Computed values

Mg6RhPt5 [Cmmm] (under uniaxial strain of -4.5% in the [010] direction) was studied in r2SCAN+rVV10, where its DOS within ~0.4 eV of E_F equals 0.257 states/eV per atom.
Within HSE06+D3(BJ), NbPt3S8 [P-3m1] ((0001) plane strained biaxially by +1.2%) is found to have a DOS within ~0.4 eV of E_F of 0.139 states/eV per atom.
Pb4P5N3 [R3] was studied in OFR2, where its DOS within ~0.4 eV of E_F equals 0.339 states/eV per atom.
9R-barium ruthenate (ε_biax = +2% in the (0001) plane, all other strains zero) was studied in MS1, where its DOS within ~0.4 eV of E_F equals 0.600 states/eV per atom.
VRh [Pmma] was studied in GGA-PBEsol, where its DOS within ~0.4 eV of E_F equals 1.116 states/eV per atom, its Hill shear modulus equals 96.29 GPa, its polycrystalline Young's modulus (Hill) equals 256.8 GPa, its Hill-averaged Poisson ratio equals 0.334, its longitudinal sound velocity v_l (polycrystalline) equals 6.307 km/s and its polycrystalline shear wave velocity equals 3.152 km/s.
SnGe3Si10 [R3m] ((0001) plane strained biaxially by -1%) was studied in GGA-PBEsol, where its DOS within ~0.4 eV of E_F equals 0.108 states/eV per atom, its energy relative to the unstrained structure equals 2.451 meV atom⁻¹ and its direction-averaged in-plane stress σ_ip (positive for tension) equals -1.753 GPa.
Within HSE12, MnCu5Al [P4/mmm] (on the lattice of MnAu5Al) is found to have a DOS within ~0.4 eV of E_F of 0.280 states/eV per atom and a maximum local spin moment of 4.765 μ_B.
CoRu5Sn6 [C2/m] (ε_biax = +2.4% in the (001) plane, all other strains zero) was studied in r²SCAN, where its DOS within ~0.4 eV of E_F equals 0.642 states/eV per atom, its spin polarization ratio near the Fermi energy equals -35.51 % and its maximum local spin moment equals 1.959 μ_B.
Ce2PdPt5Al4 [Cmmm] was studied in r²SCAN (remark: doubtful), where its DOS within ~0.4 eV of E_F equals 0.829 states/eV per atom.
Within rVV10, TiSn2NbSe8 [P3m1] is found to have a DOS within ~0.4 eV of E_F of 0.387 states/eV per atom.
Within LAK, HfTa2C [Cmmm] (67% unlike-species pairs, Cmmm ordering) is found to have a DOS within ~0.4 eV of E_F of 0.431 states/eV per atom.
CrCoPt6 [P4mm] was studied in r2SCAN+rVV10, where its DOS within ~0.4 eV of E_F equals 0.990 states/eV per atom and its maximum local spin moment equals 3.239 μ_B.
Sr3TiAl2O9 [P-3m1] (+2% uniaxial strain along [0001]) was studied in r²SCAN, where its DOS within ~0.4 eV of E_F equals 0.542 states/eV per atom, its energy relative to the unstrained structure equals 3.574 meV atom⁻¹ and its uniaxial stress (tension positive) equals 5.306 GPa.
ZrHfN2 [P3m1] was studied in LAK, where its DOS within ~0.4 eV of E_F equals 0.289 states/eV per atom.
Zr8Fe3Pt [C222] (+1.2% shear strain between [001] and [010]) was studied in r²SCAN, where its DOS within ~0.4 eV of E_F equals 0.967 states/eV per atom, its energy relative to the unstrained structure equals 0.125 meV atom⁻¹ and its σ_shear equals 0.166 GPa.
Within r2SCAN+D4, C4N5Se3 [P-1] (P = 4.5 GPa) is found to have a DOS within ~0.4 eV of E_F of 0.149 states/eV per atom.
Cu3SbTe4 [Fmm2] (I-4 atomic arrangement) was studied in HSE, where its DOS within ~0.4 eV of E_F equals 0.185 states/eV per atom.
Within HSE03, Cu8In3Sn [R3m] is found to have a DOS within ~0.4 eV of E_F of 0.203 states/eV per atom.
Ru2Ir9Co [P4/mmm] (P = 4.5 GPa) was studied in PBEsol+SOC, where its DOS within ~0.4 eV of E_F equals 1.022 states/eV per atom, its maximum local spin moment equals 0.639 μ_B and its magnitude of the largest atomic orbital magnetic moment equals 0.027 μ_B.
Within rVV10, Ag2GeS3 [Imm2] is found to have a DOS within ~0.4 eV of E_F of 0.133 states/eV per atom.
Ga2Sb4N3P3 [P3m1] was studied in vdW-DF, where its DOS within ~0.4 eV of E_F equals 0.398 states/eV per atom.
W2Pt2AlCu [P21/m] (-2% biaxial strain in the (001) plane) was studied in r²SCAN, where its DOS within ~0.4 eV of E_F equals 0.458 states/eV per atom, its energy relative to the unstrained structure equals 13.82 meV atom⁻¹ and its direction-averaged in-plane stress σ_ip (positive for tension) equals -8.111 GPa.
La4BiS7 [P-4m2] was studied in OFR2, where its DOS within ~0.4 eV of E_F equals 0.221 states/eV per atom.
Within r²SCAN, YFe3 [R-3m] is found to have a DOS within ~0.4 eV of E_F of 0.868 states/eV per atom, a spin polarization ratio near the Fermi energy of -64.88 % and a maximum local spin moment of 2.635 μ_B. When YFe3 (R-3m) is measured, the ordered moment is 1.77 μB (polycrystal, for Fe, 2 K, mean over Fe sites).
TaTiPtAl3 [P63mc] was studied in rSCAN, where its DOS within ~0.4 eV of E_F equals 0.655 states/eV per atom.
Hf3ZrSe3Te5 [P3m1] (P = 3 GPa) was studied in HSE06+D3(BJ), where its DOS within ~0.4 eV of E_F equals 0.178 states/eV per atom.
Within GGA-PBEsol, NiPdAuZn3 [I4/mmm] ((110) plane strained biaxially by +0.75%) is found to have a DOS within ~0.4 eV of E_F of 0.314 states/eV per atom, an energy relative to the unstrained structure of 0.900 meV atom⁻¹ and a direction-averaged in-plane stress σ_ip (positive for tension) of 1.526 GPa.
Within r²SCAN, Bi4GeSe3 [P2/c] is found to have a DOS within ~0.4 eV of E_F of 0.472 states/eV per atom.
Al8SiCN4S2 [Amm2] (-4.5% uniaxial strain along [100], other dimensions held) was studied in MS0, where its DOS within ~0.4 eV of E_F equals 0.098 states/eV per atom.
Hf3Co2Ni2Si5 [Pmm2] (P = 12 GPa) was studied in WC, where its DOS within ~0.4 eV of E_F equals 0.581 states/eV per atom.
Within GGA-PBEsol, Ta3W2Mo [Cmmm] (ε_biax = +1% in the (100) plane, all other strains zero) is found to have a DOS within ~0.4 eV of E_F of 0.770 states/eV per atom and a direction-averaged in-plane stress σ_ip (positive for tension) of 5.328 GPa.
Ti4Ru2NiAl9 [P4mm] was studied in revTPSS, where its DOS within ~0.4 eV of E_F equals 0.689 states/eV per atom.